## Ba3SrTa2O9 (P-3m1), -4.5% biaxial strain in the (0001) plane
DFT-LDA results
m_e*: 0.57 mₑ

## CoNi₂Pd (No. 65), with the lattice vectors of CoNi₂Cu
DFT (PBE) results
average nearest-neighbor distance: 2.498 Å
⟨d⟩ from the Pd site to its 12 NNs: 2.507 Å

## Ga2S2Te (I41md), +3.6% biaxial strain in the (001) plane, other dimensions held
HSE06@PBE results
theoretical E_g: 2.92 eV

## BaSrZr2O6 (Pmm2), -1.5% biaxial strain in the (001) plane
DFT (PBE) results
remark: doubtful
directional harmonic mean hole mass ⟨1/m_h*⟩⁻¹: 2.064 mₑ

## FeTeS (Pmn21)
DFT (PBEsol) results
longest Te bond length in the first coordination shell: 2.591 Å

## MoCu (No. 129), with the lattice vectors of TiCu
DFT (PBEsol) results
electronic DOS in a window of about ±0.2 eV centered on the Fermi energy: 0.684 states/eV per atom
average Fermi velocity: 3.804 10⁵ m/s

## chalcopyrite ZnGeP₂ (No. 122)
DFT (PBE) results
cell volume per atom: 20.6 A^3/atom
expt.: volume = 20.05 Å³/atom (diffraction)

## CoCuIn₃ (No. 156)
PET-OMat-S (machine-learned potential) results
compression modulus: 83 GPa